Calculated properties

formula & space group & case & experiment & functional & remark & result \\
\hline
CuPbF$_6$ & P-3, #147 & - & - & SevenNet-0 (machine-learned potential) & doubtful: it relaxed to a cell whose proportions differ from the given one's by over 8% & formation enthalpy -1.71 eV per atom \\
CdGePAs & Pc, #7 & - & - & Hartree-Fock & - & theoretical band gap 7.10 eV \\
BeTe & P4$_2$/mnm, #136 & - & - & rMS-RPBEl & doubtful: it includes the strain energy of another functional's geometry & formation enthalpy -0.36 eV per atom \\
SrCuSb & P6$_3$/mmc, #194 & - & a = 4.527, c = 8.752 Å (powder, X-ray diffraction) & r2SCAN & - & calculated density 5.787 g/cc; average nearest-neighbour interatomic distance 2.877 Å; length of lattice vector a 4.509 Å; lattice parameter c 8.896 Å; mean bond length between the Sb site and its 3 nearest neighbours 2.603 Å \\
Mg3Cd4Se7 & R3m & - & - & HSE06 & - & theoretical minimum direct energy gap 1.884 eV; hole conductivity effective mass (directional harmonic mean) 0.425 mₑ \\
CrFe2Ru & I-4m2 & - & - & PBEsol & doubtful & density of states N(E) averaged over approximately E$_F$ ± 0.2 eV 1.013 states/eV per atom; mean Fermi speed 3.445 10⁵ m/s; near-E$_F$ spin polarization 13.69 %; highest spin moment of any atom 1.624 Bohr magnetons; energy difference ΔE with respect to the I4/mmm phase 4.31 meV/atom \\
ScNi$_2$Cd & Fm-3m, #225 & on the lattice of ScPd2Cd & - & WC & - & density of states N(E) averaged over approximately E$_F$ ± 0.2 eV 0.785 states/eV per atom; mean Fermi speed 4.517 10⁵ m/s; highest spin moment of any atom 0.000 Bohr magnetons \\
La3Cu2Zn4 & C2/m & +1.2% shear strain between [100] and [010] & - & HSE06 & - & density of states N(E) averaged over approximately E$_F$ ± 0.2 eV 0.672 states/eV per atom; E(ε) − E(0) 0.160 meV/atom; τ 0.207 GPa \\
La$_4$CoRh$_5$Sn$_4$ & Pm, #6 & - & - & PBEsol & - & V/N 21.3 Å^3/atom \\
SeS2 & P-3m1 & - & - & rev-vdW-DF2 & - & formation enthalpy 0.13 eV per atom \\
Pt$_2$CoPdNi$_4$Si$_4$ & Fmm2, #42 & - & - & PBEsol & - & density of states N(E) averaged over approximately E$_F$ ± 0.4 eV 0.391 states/eV per atom \\
BaLaMn$_2$S$_5$ & P4/mmm, #123 & +1.5% biaxial strain in the (001) plane, other dimensions held & - & PBEsol & - & theoretical band gap 0.00 eV \\
MgTiSi$_2$O$_7$ & C2, #5 & - & - & PBEsol & - & formation enthalpy -2.96 eV per atom \\
In$_2$Ga$_5$P$_7$ & R3m, #160 & +4.5% uniaxial strain along [0001], other dimensions held & - & HSE06 & - & theoretical minimum direct energy gap 1.336 eV \\
NiAgRh5 & R3m & - & - & PET-OMat-S (machine-learned potential) & - & formation enthalpy 0.09 eV per atom \\
ordered Mg$_{0.2}$Zn$_{0.8}$S$_{0.6}$Se$_{0.4}$ & I-4m2, #119 & on the lattice of CdZn4S3Se2 & - & r2SCAN & - & average electron effective mass 0.18 mₑ \\
ordered CaHf$_{0.5}$Ti$_{0.5}$O$_3$ & I4/m, #87 & - & - & HSE06 & - & theoretical band gap 4.61 eV \\
V$_2$Co$_3$Ni & C2, #5 & - & - & PBEsol & - & net spin moment 0.25 μB per atom \\
TiRhCoSn & R3m & - & - & PET-OMat-S (machine-learned potential) & - & elastic modulus C$_{44}$ 59.93 GPa; ν$_{VRH}$ 0.325; longitudinal wave speed c$_L$ in a polycrystal 5.368 km s⁻¹; v$_t$ (polycrystal) 2.735 km s⁻¹; Debye characteristic temperature from elastic data 368.0 K \\
Mn3FeNi2 & P4/mmm & - & - & MACE-MPA-0 (machine-learned potential) & - & formation enthalpy 0.01 eV per atom \\
Sc$_2$AsTe & R-3m, #166 & +3% uniaxial strain along [11-20] & - & PBEsol & - & density of states N(E) averaged over approximately E$_F$ ± 0.2 eV 0.478 states/eV per atom; mean Fermi speed 4.601 10⁵ m/s; E(ε) − E(0) 6.453 meV/atom; uniaxial normal stress (compression negative) 3.081 GPa \\
SrPdAs$_2$O$_6$ & R3m, #160 & - & - & DD-PBE0 & - & theoretical band gap 2.46 eV \\
NbSe & P-6m2, #187 & on the lattice of NbS & - & LDA (VWN) & - & density of states N(E) averaged over approximately E$_F$ ± 0.2 eV 0.561 states/eV per atom; mean Fermi speed 5.771 10⁵ m/s \\
YCoGe & P6$_3$/mmc, #194 & - & - & PBEsol+DMFT & - & long-time d-shell moment in the paramagnet (maximum over sites) 0.313 Bohr magnetons; largest equal-time local magnetic moment of any d shell 1.472 Bohr magnetons; quasi-particle mass in units of the bare band mass 1.395 \\
WO$_2$ & Pbcn, #60 & - & WO2 (P21/c): volume 11.09 Å³/atom (diffraction) & r2SCAN+rVV10 & - & V/N 10.8 Å^3/atom \\
body-centered cubic Ar & - & - & Ar (solid, Fm-3m): band gap 13.85 eV (exciton series limit, solidified gas, electron energy loss) & TASK & - & theoretical band gap 13.18 eV \\
MoAu$_2$ & Cmcm, #63 & - & - & HSE06 & doubtful: it includes the strain energy of another functional's geometry & formation enthalpy 0.38 eV per atom \\
inverse Heusler Mn2CoGe & F-43m & -0.75% biaxial strain in the (001) plane & - & r2SCAN & doubtful: the run may have ended in a false, metastable or unconverged electronic or spin state & avg. in-plane stress (+ = tension) -0.018 GPa \\
monoclinic GdNbO$_4$ & - & - & - & PBEsol & - & shortest center-to-vertex distance in the Gd coordination polyhedron 2.327 Å; distance from Gd to its farthest first-shell neighbor 2.437 Å \\
MgSnO3 & P4mm & - & - & HSE06 & - & theoretical minimum direct energy gap 2.983 eV \\
Ti$_5$Rh$_3$ & P4/mmm, #123 & - & - & MACE-MPA-0 (machine-learned potential) & - & lowest ω$_{opt}$(Γ) (< 0 if imaginary) 73.53 1/cm \\
CuBiOTe & P4/nmm, #129 & - & - & PBEsol & - & V/N 19.0 Å^3/atom \\